Relaxed structures from a DFT study of Re on Al's site in LaAlO3 (R-3c)

They can include metastable forms and reference structures, such as a clean host or a free molecule. Learned potentials proposed many of the starting structures, and made any amorphous part.

A periodic cell (Al39La40O120Re, charge +2, atomic moments summing to 1.9 μB), relaxed in r2SCAN:
200
Lattice="-2.6844 -4.6495 13.1107 8.0532 7.7492 8.7405 -13.4219 1.5498 4.3702" pbc="T T T"
Re 0 0 0
La -5.383 0 3.29
O -2.859 -0.009 3.293
O -1.267 2.178 3.264
O 1.417 2.486 3.304
La -0.001 0.017 3.387
Al -2.691 1.55 4.378
Al -8.057 1.554 4.369
O -9.501 0.911 5.448
La -2.694 -1.553 5.476
O -6.799 0.643 5.468
O -1.418 0.637 5.466
O -4.109 0.921 5.472
O 1.259 0.908 5.464
O -7.915 3.104 5.465
La -5.372 3.103 5.466
O -2.522 3.102 5.456
La -0.004 3.11 5.477
O 2.847 3.095 5.469
Al -10.704 -0.02 6.582
Al -5.369 0.002 6.558
Al -0.001 0 6.576
Al -2.684 4.65 6.555
Al 2.671 4.637 6.551
O -6.629 -0.915 7.648
O -3.943 -0.643 7.648
O -10.914 1.556 7.632
La -2.688 1.552 7.645
O -9.322 3.743 7.639
O -3.951 3.733 7.635
O 1.411 3.741 7.64
O 4.093 3.996 7.65
La 5.279 6.146 7.605
O -1.261 -0.919 7.659
O -9.305 -0.629 7.655
O -5.529 1.546 7.654
O -0.158 1.547 7.655
La -8.037 1.55 7.657
O -6.636 4.006 7.651
O -1.268 4.008 7.653
Al -2.684 -1.553 8.748
Al -8.053 -1.549 8.74
Al -10.739 3.106 8.746
Al -5.364 3.097 8.737
Al 0.001 3.1 8.74
O -4.111 -2.19 9.839
O -13.268 0.008 9.828
La -10.732 -0.002 9.846
O -7.89 -0.003 9.835
La -5.373 0.006 9.824
O -2.527 -0.004 9.844
La 0.01 0.021 9.83
O -9.471 2.186 9.821
O -4.097 2.188 9.823
O 1.274 2.197 9.828
O -6.784 2.458 9.84
O -1.412 2.458 9.836
La -8.056 4.635 9.826
O -5.19 4.639 9.82
La -2.673 4.637 9.816
O 0.158 4.648 9.832
La 2.675 4.636 9.836
O -1.413 6.844 9.836
O 3.956 6.838 9.837
O 1.271 7.104 9.827
O -1.431 -2.479 9.858
O 6.602 7.164 9.871
Al -5.402 -3.079 10.9
Al -8.056 1.547 10.928
Al -2.682 1.569 10.919
Al 2.685 1.55 10.926
Al -5.372 6.157 10.896
Al 0.02 6.19 10.916
Al 5.332 6.18 10.955
O -3.943 -3.676 12.019
O -10.894 -1.556 12.025
O -0.175 -1.568 12.04
La -13.412 -1.547 12.006
La -8.065 -1.539 12.011
O -5.534 -1.545 12.013
La -2.671 -1.434 12.002
O -9.322 0.632 12.009
O 1.409 0.631 12.003
O -3.958 0.659 12.014
O -12.001 0.908 12.017
O -6.64 0.91 12.028
O -1.279 0.898 12.023
La -10.736 3.101 12.021
O -8.224 3.086 12.026
La -5.367 3.08 12.008
O -2.836 3.108 12.011
La 0.003 3.1 12.021
O 2.52 3.091 12.027
O -6.64 5.253 11.993
O -1.271 5.309 12.011
O 4.103 5.266 12.017
O -3.957 5.566 12.029
O 1.422 5.552 12.016
O -5.616 7.687 11.982
La -2.594 7.673 11.972
O -0.14 7.747 12.014
Al -10.736 0.006 13.11
Al -5.374 0.005 13.113
Al 0.003 0.012 13.116
Al -8.056 4.638 13.106
Al -2.678 4.646 13.109
Al 2.684 4.644 13.112
La -10.723 -3.099 14.192
O -7.913 -3.097 14.208
La -5.459 -3.023 14.25
O -2.436 -3.037 14.239
O -9.474 -0.901 14.205
O -4.095 -0.917 14.193
O -6.782 -0.66 14.21
O -12.155 -0.616 14.204
O -1.412 -0.604 14.229
O -5.216 1.542 14.211
La 2.684 1.549 14.201
O -10.572 1.56 14.194
La -8.053 1.551 14.203
La -2.685 1.57 14.214
O 0.172 1.563 14.195
O -1.413 3.74 14.193
O 3.948 3.742 14.205
O -6.774 3.752 14.199
O -9.461 4.019 14.219
O -4.095 3.991 14.207
O 1.27 4.019 14.213
La -5.382 6.084 14.22
O -7.878 6.218 14.182
O -2.519 6.195 14.208
La 0.013 6.189 14.21
O 2.841 6.206 14.197
O -4.11 8.326 14.203
Al -13.385 -1.529 15.267
Al -8.073 -1.539 15.306
Al -2.68 -1.507 15.326
Al -5.37 3.081 15.303
Al 0.004 3.103 15.294
O -14.655 -2.514 16.35
O -9.324 -2.454 16.395
O -12.008 -2.188 16.385
O -6.639 -2.194 16.386
La -10.728 0.015 16.385
O -8.21 0.002 16.39
La -5.378 0.012 16.407
O -2.862 0.011 16.401
La 0.004 0.014 16.397
O -6.64 2.192 16.386
O -1.268 2.192 16.381
O -9.326 2.454 16.394
O -3.956 2.462 16.398
O 1.419 2.464 16.4
La -8.062 4.629 16.392
La -2.679 4.643 16.398
O 5.215 4.642 16.394
O -5.526 4.654 16.377
O -0.163 4.652 16.386
La 2.679 4.652 16.376
O -3.942 6.84 16.382
O -6.622 7.129 16.364
Al 2.687 1.544 17.476
Al -8.053 1.55 17.482
Al -2.688 1.553 17.485
Al -5.368 6.203 17.474
La -13.331 -1.496 18.617
O -6.784 0.642 18.569
O -1.417 0.643 18.57
O -12.145 0.654 18.572
O -9.463 0.909 18.581
O -4.101 0.917 18.587
O 1.27 0.907 18.583
O -7.895 3.103 18.567
La -5.366 3.099 18.576
O -2.523 3.104 18.568
La -0.015 3.099 18.564
O 2.861 3.094 18.589
O -4.109 5.293 18.574
O 1.252 5.279 18.567
O -6.792 5.569 18.562
O -1.424 5.565 18.573
Al -8.052 4.65 19.646
Al -10.723 0.012 19.671
Al -2.684 4.648 19.664
La -8.047 1.54 20.746
O -3.944 3.729 20.75
O -5.53 1.548 20.766
La -2.68 1.548 20.756
O -0.138 1.547 20.756
O -10.9 1.554 20.752
O -9.312 3.741 20.757
O 1.448 3.739 20.773
O -6.634 4.013 20.756
O -1.253 4.007 20.753
Al -5.361 3.1 21.844
Al 0.004 3.096 21.852
La -8.052 4.633 22.834
O -9.47 2.163 22.918
O -5.194 4.659 22.929
O -6.785 2.472 22.957

A periodic cell (Al39La40O120Re, atomic moments summing to 1.9 μB), relaxed in r2SCAN:
200
Lattice="-2.6844 -4.6495 13.1107 8.0532 7.7492 8.7405 -13.4219 1.5498 4.3702" pbc="T T T"
Re 0 0 0
La -0.001 -0.005 3.204
O -1.261 2.165 3.246
La -5.375 0.001 3.282
O -2.88 -0.02 3.307
O 1.426 2.501 3.299
Al -2.683 1.546 4.364
Al -8.032 1.555 4.369
O -2.511 3.109 5.442
La -2.676 -1.546 5.462
O -6.784 0.639 5.471
O -1.423 0.641 5.459
O -9.46 0.913 5.451
O -4.107 0.939 5.475
O 1.262 0.909 5.45
O -7.888 3.104 5.472
La -5.362 3.103 5.468
La 0 3.087 5.455
O 2.85 3.089 5.472
Al -0.001 -0.003 6.539
Al 2.672 4.64 6.55
Al -5.361 0.004 6.557
Al -2.684 4.65 6.556
O -3.932 -0.627 7.635
O -0.158 1.547 7.643
O -10.909 1.558 7.617
La -2.681 1.55 7.638
O -9.314 3.742 7.644
O -3.946 3.722 7.63
O 1.411 3.736 7.64
O -1.269 4.008 7.649
O -6.617 -0.923 7.652
O -1.257 -0.914 7.651
O -9.291 -0.612 7.66
O -5.537 1.549 7.657
La -8.044 1.558 7.651
O -6.63 4.021 7.658
O 4.09 4.005 7.654
La 5.301 6.175 7.654
Al -8.053 -1.55 8.741
Al -2.687 -1.548 8.743
Al -10.744 3.1 8.732
Al -5.363 3.102 8.737
Al -0.003 3.099 8.734
O -4.137 -2.16 9.81
O -13.271 -0.001 9.822
La -10.754 0.002 9.828
O -7.875 -0.004 9.843
La -5.372 0.012 9.829
O -2.523 0.006 9.833
La -0.001 0.013 9.825
O -9.476 2.174 9.815
O -4.1 2.191 9.826
O 1.266 2.194 9.827
O -6.789 2.473 9.845
O -1.415 2.46 9.831
La -8.064 4.64 9.832
O -5.175 4.646 9.818
La -2.671 4.644 9.828
O 0.155 4.648 9.827
La 2.668 4.631 9.835
O -1.429 6.834 9.842
O 1.235 7.115 9.815
O 6.459 7.134 9.84
O -1.432 -2.459 9.859
O 3.877 6.806 9.861
Al -5.41 -3.067 10.91
Al -8.062 1.548 10.927
Al 2.684 1.55 10.926
Al -2.682 1.562 10.918
Al -5.377 6.151 10.91
Al 0.007 6.196 10.919
Al 5.322 6.178 10.943
O -4.019 -3.571 12.022
O -10.908 -1.559 12.029
La -8.079 -1.545 12.011
O -5.593 -1.502 11.988
La -2.671 -1.478 12.024
O -0.154 -1.54 12.034
O -9.325 0.623 12.009
O 1.421 0.639 12.005
O -3.957 0.655 12.012
O -12 0.913 12.005
O -6.648 0.944 12.039
O -1.265 0.916 12.019
La -10.749 3.095 12.012
O -8.258 3.083 12.026
La -5.365 3.083 12.015
O -2.837 3.101 12.011
La 0.007 3.099 12.021
O 2.523 3.093 12.028
O -6.646 5.206 11.984
O -1.255 5.288 12.015
O 4.114 5.252 12.027
O -3.942 5.551 12.034
O 1.431 5.555 12.008
O -5.637 7.602 12.028
La -2.628 7.704 12.025
O -0.139 7.747 12.017
Al -10.744 0.004 13.106
Al -5.385 0.013 13.108
Al 0.012 0.019 13.115
Al -8.065 4.63 13.106
Al -2.668 4.637 13.114
Al 2.691 4.646 13.116
La -10.732 -3.1 14.198
O -7.914 -3.098 14.205
La -5.425 -3.054 14.196
O -2.416 -2.953 14.194
O -9.483 -0.905 14.213
O -4.111 -0.901 14.188
O -12.167 -0.602 14.195
O -6.798 -0.639 14.207
O -1.407 -0.557 14.238
O -5.216 1.548 14.211
O -10.575 1.557 14.193
La -8.059 1.551 14.201
La -2.689 1.566 14.208
O 0.204 1.567 14.196
La 2.696 1.554 14.209
O -6.788 3.734 14.203
O -1.406 3.705 14.183
O 3.947 3.737 14.217
O -9.473 4.011 14.216
O -4.096 3.995 14.21
O 1.273 4.026 14.213
La -5.382 6.129 14.198
O -7.899 6.19 14.188
O -2.46 6.152 14.234
La 0.026 6.195 14.21
O 2.855 6.209 14.193
O -4.033 8.221 14.2
Al -13.375 -1.528 15.279
Al -8.06 -1.546 15.303
Al -2.676 -1.502 15.311
Al -5.371 3.088 15.303
Al 0.009 3.102 15.295
Al -2.643 7.717 15.312
O -14.512 -2.484 16.382
O -9.288 -2.465 16.407
O -11.93 -2.156 16.361
O -6.624 -2.184 16.38
La -10.723 0.019 16.387
O -8.208 0.001 16.395
La -5.381 0.005 16.393
O -2.878 0.004 16.403
La 0.01 0.009 16.389
O -6.638 2.189 16.391
O -1.265 2.177 16.377
O -9.319 2.456 16.394
O -3.953 2.459 16.396
O 1.423 2.476 16.407
La -8.053 4.637 16.397
O -5.53 4.644 16.388
La -2.681 4.638 16.393
La 2.701 4.648 16.394
O -0.177 4.654 16.378
O 5.218 4.651 16.4
O -3.916 6.81 16.412
O -6.621 7.109 16.362
Al -2.69 1.548 17.485
Al 2.691 1.55 17.49
Al -8.05 1.551 17.488
Al -5.367 6.198 17.478
La -13.354 -1.524 18.567
O -12.142 0.645 18.568
O -6.783 0.642 18.573
O -1.423 0.629 18.564
O -9.464 0.914 18.582
O -4.106 0.928 18.592
O 1.261 0.908 18.577
O -7.895 3.103 18.579
La -5.372 3.1 18.584
O -2.516 3.101 18.564
La -0.009 3.093 18.571
O 2.856 3.092 18.604
O -4.12 5.277 18.586
O 1.238 5.262 18.561
O -6.795 5.564 18.571
O -1.436 5.573 18.57
Al -10.725 0.01 19.672
Al -2.692 4.646 19.665
Al -8.052 4.652 19.682
O -0.165 1.546 20.75
O -10.903 1.561 20.75
O -3.945 3.711 20.747
O -5.542 1.541 20.78
La -2.691 1.547 20.755
La -8.053 1.563 20.767
O -9.315 3.741 20.771
O 1.407 3.737 20.771
O -6.63 4.008 20.763
O -1.269 4.011 20.751
La -5.378 6.195 20.759
Al -5.369 3.104 21.858
Al -0.021 3.095 21.853
O -9.479 2.149 22.923
O -5.173 4.67 22.915
O -6.791 2.484 22.976
La -8.051 4.654 23.018

A periodic cell (Al39La40O120Re, charge -2), relaxed in r2SCAN:
200
Lattice="-2.6844 -4.6495 13.1107 8.0532 7.7492 8.7405 -13.4219 1.5498 4.3702" pbc="T T T"
Re -0.001 0.004 0.131
La 0.002 -0.007 3
O -1.263 2.173 3.22
La -5.375 0.008 3.274
O -2.882 -0.023 3.309
O 1.425 2.508 3.305
Al -2.671 1.547 4.353
Al -8.021 1.551 4.37
La -2.654 -1.53 5.448
O -2.5 3.122 5.427
La 0.009 3.066 5.441
O -6.752 0.642 5.459
O -1.431 0.66 5.481
O -9.384 0.877 5.475
O -4.093 0.945 5.481
O 1.288 0.902 5.47
O -7.869 3.099 5.474
La -5.359 3.099 5.462
O 2.848 3.082 5.477
Al 0 -0.005 6.519
Al -5.353 0.005 6.556
Al 2.674 4.641 6.551
O -6.615 -0.927 7.648
O -3.933 -0.627 7.637
La -2.673 1.547 7.635
O -0.152 1.547 7.643
O -10.895 1.561 7.59
La -8.048 1.565 7.641
O -3.949 3.714 7.618
O 1.408 3.735 7.643
O -1.275 4.004 7.649
O 4.082 3.999 7.647
O -1.256 -0.911 7.657
O -9.283 -0.604 7.694
O -5.538 1.546 7.663
O -9.307 3.751 7.655
O -6.63 4.021 7.66
La 5.342 6.202 7.676
Al -8.049 -1.551 8.747
Al -2.687 -1.545 8.744
Al -10.746 3.093 8.721
Al -5.363 3.103 8.737
Al -0.007 3.096 8.733
O 6.281 7.049 9.746
O -4.14 -2.166 9.802
La -10.772 0.005 9.814
La -5.364 0.014 9.837
O -2.527 0.015 9.824
La -0.007 0.01 9.826
O -9.469 2.156 9.8
O -4.099 2.197 9.824
O 1.26 2.187 9.828
O -6.785 2.478 9.848
O -1.417 2.459 9.828
La -8.068 4.641 9.839
La -2.673 4.647 9.84
O 0.147 4.644 9.826
La 2.665 4.617 9.827
O -5.17 4.653 9.814
O -1.44 6.826 9.834
O 1.197 7.119 9.796
O -1.436 -2.457 9.859
O -13.282 -0.028 9.851
O -7.851 -0.01 9.855
O 3.79 6.775 9.902
Al -5.41 -3.069 10.919
Al -8.06 1.545 10.925
Al -2.681 1.558 10.92
Al -5.378 6.157 10.917
Al -0.004 6.199 10.919
Al 5.281 6.157 10.946
O -4.043 -3.575 12.032
O -10.918 -1.56 12.025
La -8.078 -1.553 12.02
O -5.6 -1.488 11.979
La -2.668 -1.529 12.049
O -0.137 -1.516 12.026
O -9.328 0.619 12.008
O 1.428 0.649 12.009
O -3.964 0.664 12.002
O -12.002 0.91 12.006
O -1.256 0.928 12.019
O -6.649 0.956 12.042
La -10.755 3.09 12.004
O -8.267 3.082 12.015
La -5.361 3.093 12.024
O -2.835 3.1 12.009
La 0.007 3.098 12.025
O 2.53 3.097 12.023
O -6.654 5.2 11.982
O -1.247 5.281 12.017
O -3.931 5.535 12.031
O 1.435 5.558 12.004
O -5.622 7.589 12.037
La -2.675 7.732 12.046
O -0.129 7.75 12.007
O 4.119 5.25 12.061
Al -10.749 -0.002 13.105
Al -5.389 0.024 13.108
Al 0.021 0.029 13.122
Al -8.079 4.624 13.107
Al -2.658 4.632 13.122
Al 2.696 4.648 13.121
O -2.387 -2.76 14.108
O -3.88 8.105 14.113
O -7.927 -3.103 14.208
La -5.346 -3.1 14.16
O -9.488 -0.912 14.209
O -4.121 -0.825 14.21
O -12.174 -0.612 14.191
O -6.809 -0.627 14.2
O -10.586 1.54 14.202
La -8.059 1.554 14.197
O -5.234 1.573 14.202
La -2.706 1.572 14.2
O 0.248 1.581 14.194
La 2.704 1.553 14.21
O -6.802 3.727 14.2
O -1.392 3.673 14.168
O 3.941 3.728 14.228
O -9.492 3.973 14.199
O -4.089 3.996 14.211
O 1.28 4.038 14.214
O -7.973 6.14 14.217
La -5.387 6.221 14.162
La 0.041 6.204 14.203
O 2.867 6.209 14.2
O -1.387 -0.469 14.281
O -2.387 6.094 14.28
Al -8.051 -1.553 15.295
Al -13.379 -1.529 15.285
Al -2.674 -1.455 15.315
Al -10.74 3.092 15.295
Al -5.374 3.106 15.297
Al 0.016 3.102 15.293
Al -2.602 7.693 15.314
O -6.625 7.1 16.341
O -14.511 -2.45 16.393
O -9.287 -2.457 16.404
O -11.924 -2.16 16.361
O -6.628 -2.184 16.386
La -10.73 0.012 16.396
O -8.207 0.003 16.39
La -5.383 0.003 16.378
O -2.887 0.006 16.434
La 0.02 0.003 16.383
O -6.64 2.195 16.393
O -1.259 2.172 16.376
O -9.319 2.455 16.395
O -3.953 2.46 16.397
O 1.429 2.491 16.416
La -8.044 4.639 16.384
O -5.527 4.64 16.394
La -2.688 4.638 16.384
La 2.709 4.649 16.396
O -0.187 4.655 16.375
O 5.226 4.655 16.396
O -3.906 6.812 16.422
Al -8.049 1.55 17.486
Al -2.69 1.549 17.49
Al 2.691 1.55 17.495
Al -5.367 6.203 17.469
La -13.43 -1.572 18.534
O -12.136 0.646 18.566
O -6.782 0.644 18.57
O -1.424 0.627 18.567
O -9.461 0.909 18.578
O -4.109 0.949 18.608
O 1.253 0.9 18.561
O -7.9 3.096 18.587
La -5.375 3.105 18.576
O -2.506 3.103 18.562
La -0.004 3.085 18.579
O 2.857 3.087 18.613
O -4.12 5.27 18.584
O 1.241 5.25 18.556
O -6.804 5.56 18.56
O -1.433 5.575 18.579
Al -10.733 0.002 19.665
Al -5.368 0.002 19.663
Al -2.693 4.647 19.665
Al -8.053 4.654 19.686
O -0.177 1.549 20.743
O -10.893 1.567 20.741
O -3.952 3.707 20.745
O -5.557 1.536 20.785
La -2.693 1.544 20.755
La -8.059 1.563 20.773
O -9.311 3.748 20.784
O 1.38 3.742 20.772
O -6.627 4.01 20.756
O -1.278 4.014 20.753
La -5.384 6.2 20.757
Al -5.377 3.103 21.861
Al -0.037 3.092 21.86
O -9.48 2.146 22.921
La -2.687 4.648 22.944
O -5.183 4.67 22.914
O -6.805 2.495 22.975
La -8.056 4.659 23.068

A periodic cell (Al39La40O120Re, charge -1, atomic moments summing to 1 μB), relaxed in r2SCAN:
200
Lattice="-2.6844 -4.6495 13.1107 8.0532 7.7492 8.7405 -13.4219 1.5498 4.3702" pbc="T T T"
Re 0 0 0
La -0.023 -0.004 3.159
La -5.375 0.007 3.277
O -2.892 -0.026 3.336
O -1.277 2.183 3.258
O 1.416 2.496 3.296
Al -8.045 1.552 4.367
Al -2.688 1.552 4.369
O -9.463 0.9 5.447
O -2.511 3.114 5.447
La -2.669 -1.545 5.467
O -6.789 0.633 5.47
O -1.426 0.648 5.466
O 1.266 0.91 5.456
O -4.114 0.953 5.482
O -7.883 3.096 5.469
La -5.372 3.108 5.461
La 0.005 3.086 5.456
O 2.856 3.091 5.471
Al -0.001 -0.001 6.533
Al -5.363 0.006 6.556
Al -2.685 4.649 6.555
Al 2.693 4.651 6.558
O -6.615 -0.929 7.65
O -1.258 -0.911 7.645
O -3.932 -0.621 7.63
La -2.677 1.55 7.635
O -0.153 1.549 7.642
O -10.93 1.552 7.603
La -8.06 1.568 7.635
O -9.323 3.737 7.645
O -3.95 3.717 7.622
O 1.421 3.737 7.644
O -1.266 4.005 7.649
O -9.289 -0.606 7.665
O -5.547 1.549 7.66
O -6.638 4.017 7.651
O 4.104 4.019 7.655
La 5.411 6.216 7.699
Al -8.053 -1.55 8.741
Al -2.688 -1.543 8.74
Al -10.75 3.096 8.723
Al -5.369 3.104 8.733
Al 0.004 3.099 8.735
O -1.427 -2.449 9.842
O -4.146 -2.144 9.797
O -13.27 -0.004 9.824
La -10.762 0.004 9.824
O -7.868 -0.005 9.844
La -5.374 0.02 9.825
O -2.525 0.017 9.825
La -0.004 0.01 9.824
O -9.479 2.161 9.802
O -4.099 2.196 9.823
O 1.267 2.19 9.828
O -6.793 2.476 9.843
O -1.411 2.46 9.829
O -5.18 4.646 9.803
La -2.669 4.639 9.825
O 0.161 4.647 9.827
La 2.68 4.639 9.828
La -8.065 4.65 9.835
O -1.423 6.828 9.837
O 1.24 7.118 9.818
O 3.878 6.809 9.871
O 6.467 7.146 9.902
Al -5.41 -3.052 10.912
Al 2.684 1.55 10.926
Al -8.066 1.552 10.923
Al -2.678 1.561 10.918
Al -5.361 6.133 10.904
Al 0.01 6.195 10.92
Al 5.321 6.179 10.955
O -4.034 -3.485 12.043
O -10.913 -1.561 12.029
La -8.081 -1.541 12.014
O -5.616 -1.468 11.976
La -2.688 -1.479 12.03
O -0.16 -1.545 12.031
O -9.33 0.622 12.005
O 1.421 0.635 12.004
O -3.967 0.667 12.007
O -12 0.914 12.002
O -1.259 0.913 12.018
O -6.656 0.964 12.04
La -10.753 3.099 12.005
O -8.273 3.088 12.019
La -5.355 3.084 12.014
O -2.821 3.081 12.019
La 0.008 3.091 12.022
O 2.519 3.089 12.033
O -6.641 5.193 11.976
O 4.116 5.246 12.028
O -1.243 5.276 12.014
O -3.918 5.485 12.008
O 1.435 5.558 12.012
O -5.537 7.533 12.046
La -2.669 7.684 12.034
O -0.144 7.743 12.017
Al -10.747 0.004 13.106
Al -5.401 0.034 13.108
Al 0.012 0.012 13.118
Al -8.066 4.638 13.103
Al -2.652 4.616 13.113
Al 2.694 4.646 13.116
O -7.908 -3.093 14.204
La -5.385 -3.035 14.188
O -2.516 -2.884 14.176
O -9.488 -0.909 14.209
O -4.136 -0.836 14.214
O -12.169 -0.597 14.193
O -6.811 -0.627 14.207
O -1.412 -0.543 14.246
O -10.572 1.562 14.188
La -8.062 1.558 14.199
O -5.233 1.569 14.203
La -2.699 1.564 14.209
O 0.22 1.561 14.203
La 2.7 1.551 14.216
O -6.795 3.737 14.204
O -1.398 3.686 14.182
O 3.947 3.736 14.22
O -9.474 4.015 14.217
O -4.086 3.982 14.214
O 1.277 4.027 14.216
La -5.364 6.128 14.193
O -2.437 6.118 14.246
O -7.893 6.194 14.191
La 0.028 6.189 14.207
O 2.861 6.211 14.192
O -4.02 8.134 14.179
Al -13.374 -1.529 15.266
Al -8.063 -1.545 15.301
Al -2.692 -1.483 15.318
Al -5.375 3.089 15.303
Al 0.013 3.098 15.299
Al -2.644 7.701 15.309
O -14.52 -2.496 16.32
O -11.931 -2.161 16.35
O -9.293 -2.469 16.403
O -6.631 -2.179 16.385
La -10.734 0.01 16.393
O -8.215 0.003 16.394
La -5.385 0.01 16.395
O -2.873 0.004 16.419
La 0.012 -0.002 16.386
O -6.643 2.19 16.392
O -1.26 2.173 16.379
O -9.32 2.46 16.393
O -3.954 2.454 16.399
O 1.426 2.488 16.42
La -8.05 4.64 16.398
O -5.528 4.633 16.397
La -2.679 4.631 16.397
La 2.708 4.646 16.397
O -0.185 4.654 16.378
O 5.217 4.654 16.398
O -3.907 6.794 16.425
O -6.626 7.098 16.38
Al -2.685 1.546 17.489
Al -8.057 1.55 17.486
Al 2.697 1.554 17.499
Al -5.366 6.193 17.482
La -13.463 -1.568 18.524
O -12.157 0.631 18.566
O -6.787 0.644 18.572
O -1.415 0.633 18.57
O -9.475 0.912 18.577
O -4.103 0.933 18.599
O 1.27 0.912 18.577
O -7.9 3.101 18.578
La -5.377 3.099 18.586
O -2.506 3.101 18.561
La 0.004 3.08 18.589
O 2.876 3.097 18.619
O -4.121 5.271 18.592
O 1.235 5.254 18.557
O -6.794 5.56 18.576
O -1.439 5.578 18.572
Al -10.746 -0.001 19.663
Al -2.69 4.643 19.666
Al -8.052 4.651 19.688
O -3.939 3.697 20.74
O -5.541 1.534 20.775
La -2.681 1.543 20.76
O -10.909 1.558 20.751
La -8.058 1.564 20.764
O -0.17 1.553 20.753
O -9.319 3.739 20.766
O 1.41 3.749 20.774
O -6.627 4.001 20.756
O -1.264 4.016 20.752
La -5.383 6.194 20.755
Al -5.365 3.098 21.852
Al -0.009 3.097 21.855
O -9.469 2.154 22.925
La -2.677 4.642 22.944
O -5.16 4.676 22.886
O -6.776 2.466 22.963
La -8.03 4.653 23.062
